Simulation summary

In the lab, Hf (P63/mmc) shows a volume of 22.35 Å³/atom (diffraction). At the r²SCAN level, Hf (Fm-3m) shows a volume of 22.4 Å³ per atom. According to r²SCAN, the lithium gold sulfide LiAuS (Fddd) has a principal EFG component Vzz at the Li site of 0.067 ×10²¹ V/m², a lithium electric field gradient (EFG) asymmetry parameter of 0.99, a magnitude of the Li quadrupole coupling constant of 0.065 MHz, a highest ν_NQR(Li) of 0.037 MHz, a principal EFG component Vzz at the S site of -8.91 ×10²¹ V/m² and a sulfur electric field gradient (EFG) asymmetry parameter of 0.72. According to r²SCAN+rVV10, CdC4N2H4Cl2 (C2/m) has an elastic stiffness C11 of 37.1 GPa, an elastic stiffness C12 of 6.3 GPa, an elastic stiffness C13 of 16.0 GPa, an elastic stiffness C22 of 96.9 GPa, an elastic stiffness C23 of 9.1 GPa and an elastic stiffness C33 of 40.2 GPa. At the r²SCAN level, YPaGe2O8 (I-4m2) shows a K0 of 177 GPa. According to r²SCAN, CsPb(HF2)3 (R-3) has a calculated energy gap of 5.80 eV. At the r²SCAN level, the cadmium protactinium tantalum oxide CdPaTaO6 (P-31c) shows an average electron effective mass of 18.00 m_e. According to r²SCAN+rVV10, the cesium samarium thulium selenide Cs4Sm3TmSe8 (R-3m) has an average electron effective mass of 0.51 m_e. At the r²SCAN level, the lanthanum gold zinc germanide LaAuZnGe2 (I-4m2) shows an E_f of -0.59 eV per atom. At the r²SCAN level, intermetallic TaNb12Rh3 (Pmmm) shows a principal EFG component Vzz at the Ta site of 3.49 ×10²¹ V/m², a tantalum electric field gradient (EFG) asymmetry parameter of 0.90, a magnitude of the Ta quadrupole coupling constant of 267 MHz and a highest ν_NQR(Ta) of 52.3 MHz. At the r²SCAN+U level, the rubidium zinc manganese fluoride Rb2ZnMnF6 (Fm-3m) shows an average electron effective mass of 0.49 m_e. At the r²SCAN level, intermetallic K4MgZnSn2 (C2/m) shows an occupation n_5p per Sn atom of 4.1 and a barycentre of the filled part of the Sn 5p band referenced to the valence band edge Ev of -1.05 eV. At the r²SCAN level, BaB4O6F2 (Cc) shows a B–O nearest-neighbor distance of 1.35 Å, a B–F nearest-neighbor distance of 1.45 Å and a Ba–F nearest-neighbor distance of 2.65 Å. According to r²SCAN, intermetallic RhPdPt (Pmmn) has a magnetic moment per atom of 0.00 μB/atom. According to r²SCAN, In5Ga4Bi2 (C2/m) has a mean In Bader volume of 26.6 Å³, a mean Ga Bader volume of 21.4 Å³ and a mean Bi Bader volume of 34.9 Å³. According to r²SCAN, the sodium iron vanadium selenide NaFeVSe3 (P21/m) has a site-projected magnetic moment of Fe of 3.18 μ_B and a site-projected magnetic moment of V of -1.73 μ_B. At the r²SCAN level, intermetallic TiNbIn (C2/m) shows a Ti 3d partial density of states at the Fermi level per eV per Ti atom of 0.90, a Nb 4d partial density of states at the Fermi level per eV per Nb atom of 0.72, an In 5s partial density of states at the Fermi level per eV per In atom of 0.026 and an In 5p partial density of states at the Fermi level per eV per In atom of 0.34. According to r²SCAN+rVV10, Gd2AlSiI2 (P3m1) has an Al–Si nearest-neighbor distance of 2.42 Å, a Gd–Si nearest-neighbor distance of 3.02 Å, a Gd–Al nearest-neighbor distance of 3.04 Å and a Gd–I nearest-neighbor distance of 3.14 Å. At the r²SCAN+rVV10 level, V(SO4)F3 (Pbcn) shows a magnitude of the S quadrupole coupling constant of 14.6 MHz and a highest ν_NQR(S) of 7.68 MHz. At the r²SCAN + spin-orbit coupling level, intermetallic V2MnFe (P4/mmm) shows a magnetic anisotropy energy density of -0.010 MJ/m³, a magnetocrystalline energy of -0.0008 meV per magnetic atom and a spin-only magnetisation of 0.21 T. At the r²SCAN level, Sr2Pt8P (Amm2) shows a reflectance at 450 nm of 54 %, a reflectance at 550 nm of 60 %, a reflectance at 633 nm of 61 % and a reflectance at 650 nm of 62 %. According to r²SCAN, InGeNbO6 (P42nm) has a principal EFG component Vzz at the In site of 6.30 ×10²¹ V/m², an indium electric field gradient (EFG) asymmetry parameter of 0.38, a magnitude of the In quadrupole coupling constant of 118 MHz, a highest ν_NQR(In) of 19.4 MHz, a principal EFG component Vzz at the Ge site of 1.99 ×10²¹ V/m² and a germanium electric field gradient (EFG) asymmetry parameter of 1. At the HSE06 level, La3SiO2N3 (Fmm2) shows a calculated Eg^dir of 2.51 eV and a calculated band gap in the presence of spin-orbit coupling of 2.45 eV. According to r²SCAN, intermetallic Nb2CoIr9 (P4/mmm) has a d(log moment)/d(log volume) of 0.83 and a hydrostatic bulk modulus of 327 GPa. According to r²SCAN+U, the rubidium silver plutonium chloride Rb2AgPuCl6 (I4/m) has a spin splitting between the valence band edges of 0.58 eV and an onset of opposite-spin states above the bottom of the conduction band of 1.56 eV.